| Compound | Symmetry | Method | Elastic constant C33 [GPa] | Elastic constant C44 [GPa] | Elastic constant C66 [GPa] | lab value |
|---|---|---|---|---|---|---|
| AlTa4C3 MAX phase | - | rev-vdW-DF2 | 421 | 144 | 163 | - |
| perovskite SnCaO3 | - | vdW-DF2 | 219 | 64.1 | 81.3 | - |
| dolomite (CaMgC2O6) | - | optB86b-vdW | 111 | 41.8 | 68.0 | C33 = 115 GPa (Brillouin scattering), C44 = 39.8 GPa (dolomite) |
| skutterudite CoAs3 | - | r2SCAN+D4 | 279 | 90.9 | 90.9 | - |
| A15 Mo3Si | - | revPBE+D3 | 537 | 128 | 128 | C44 = 130 GPa (single crystal, nanoindentation) |
| cubic cerium osmium phosphide CeOs4P12 | Im-3, no. 204 | rev-vdW-DF2 | 347 | 118 | 118 | - |
| ThMn12-type Be12Ti | - | OFR2 | 296 | 131 | 117 | - |
| rhombohedral bismuth manganese telluride Bi2MnTe4 | R-3m, no. 166 | MS2 | 20.2 | 17.1 | 23.0 | - |